With HSE06, we obtain for the (11-20) face of BiSr2I (R-3m) (4.9 Å film) a calculated smallest direct gap of 1.570 eV.
Calculations on a two-dimensional crystal of InSe3 (P1) (1 layer) with HSE06+D3 yield a calculated smallest direct gap of 1.933 eV.
With HSEsol, we obtain for the (010) face of NbTaSnO6 (Cm) (3.8 Å film) a calculated smallest direct gap of 4.128 eV.
Calculations on the (010) face of Bi2AgO3F (P2_1/m) (5.3 Å film) with HSE06 yield a calculated smallest direct gap of 3.194 eV.
With HSE06, we obtain for LuLaO3 (R-3) a calculated smallest direct gap of 5.920 eV. Experimentally, LuLaO3 (Pnma) has an optical gap of 5.6 eV (at an unstated temperature, on a single crystal).
Calculations on the (010) surface of Cd4ZnS5 (Imm2) (10.2 Å film) with BEEF-vdW yield a calculated smallest direct gap of 1.718 eV.
With HSE06, we obtain for the (100) surface of B2NP (Pmn21) (7.2 Å film) a calculated smallest direct gap of 2.907 eV.
Calculations on Ag2SeO4 (Fddd) with BLYP+D3(BJ) yield a calculated smallest direct gap of 0.832 eV.
Calculations on the (100) face of BiMgCs (P4/nmm) (10.0 Å film) with r²SCAN yield a calculated smallest direct gap of 0.956 eV.
Calculations on HfCu2Tl2S4 (C2/m) with GGA-PBEsol yield a calculated smallest direct gap of 0.322 eV.
Calculations on TiK2Br4I2 (C2/m) with MS0 yield a calculated smallest direct gap of 1.940 eV.
With HSE06, we obtain for Al2Ga3As5 (I-4m2) a calculated smallest direct gap of 1.829 eV. Experimentally, Al0.40Ga0.60As (alloy, F-43m) has a band gap of 1.92 eV (film, 296 K, band-edge photoluminescence peak energy, composition by AES).
With GGA-PBEsol, we obtain for the (11-20) surface of InAl3P2As2 (R3m) (6.0 Å film) a calculated smallest direct gap of 0.444 eV.
Calculations on the (100) face of ZnMgO2 (Pna2_1) (14.1 Å film) with HSE06 yield a calculated smallest direct gap of 3.580 eV. In experiments on ZnMgO2 (alloy, P63mc), the band gap is 4.5 eV (film).
With HSE06, we obtain for the (010) face of Ga2SSe2 (Cm) (9.4 Å film) a calculated smallest direct gap of 2.889 eV.
With HSE06+D3, we obtain for a two-dimensional crystal of TiZr2S3Se3 (Cm) (1 layer) a calculated smallest direct gap of 1.079 eV.
With HSE06+D3, we obtain for a two-dimensional crystal of SnGeSe4 (C2/c) (1 layer) a calculated smallest direct gap of 1.167 eV.
Calculations on the (11-20) face of GaCaLiF6 (P312) (5.1 Å film) with PBEsol+D3(BJ) yield a calculated smallest direct gap of 5.466 eV.
Calculations on the (001) face of PdRb2H2 (I4/mmm) (6.3 Å film) with r²SCAN yield a calculated smallest direct gap of 1.641 eV.
With HSE06, we obtain for a two-dimensional crystal of CoTeBr (C2/m) (3 layers) a calculated smallest direct gap of 1.783 eV.
Calculations on PbFI (P4/nmm) with MS-PBEl yield a calculated smallest direct gap of 2.093 eV.
Calculations on the (11-20) face of Zn2CdMgTe4 (R3m) (11.0 Å film) with r²SCAN yield a calculated smallest direct gap of 2.165 eV.
Calculations on the (11-20) face of WAlLaO6 (P312) (5.1 Å film) with r²SCAN yield a calculated smallest direct gap of 3.401 eV.
Calculations on the (11-20) face of Ba2NH (P-3m1) (7.7 Å film) with HSE06 yield a calculated smallest direct gap of 0.966 eV.
With HSE06, we obtain for the (110) face of SnAuSb2 (I-42d) (9.0 Å film) (remark: doubtful: the gap is so narrow that the bands may be crossed or inverted) a calculated smallest direct gap of 0.142 eV.
With LDA, we obtain for InP (P4_2/mnm) a calculated smallest direct gap of 0.521 eV. In experiments on InP (cubic (-43m), F-43m), the band gap is 1.35 eV.
With r²SCAN, we obtain for the (010) face of CuBaSbSe3 (P2_1/m) (4.1 Å film) a calculated smallest direct gap of 1.940 eV.
With GGA-PBEsol, we obtain for the (010) face of SrBa2S3 (Immm) (9.3 Å film) a calculated smallest direct gap of 2.113 eV.
Calculations on the (010) face of BiCuSrSe3 (P2_1/m) (8.2 Å film) with optB88-vdW yield a calculated smallest direct gap of 1.092 eV.
Calculations on the (001) face of pyrite-type PtO2 (9.8 Å film) with vdW-DF3-opt2 (remark: doubtful: the gap is so narrow that the bands may be crossed or inverted) yield a calculated smallest direct gap of 0.240 eV.
With HLE16, we obtain for the (10-10) face of TlRbI2 (R-3m) (5.8 Å film) (remark: doubtful: a label or description may not fit the structure that was computed) a calculated smallest direct gap of 3.664 eV.
With HSE06+D3(BJ), we obtain for a two-dimensional crystal of RhTeBr (P3m1) (2 layers) a calculated smallest direct gap of 2.017 eV.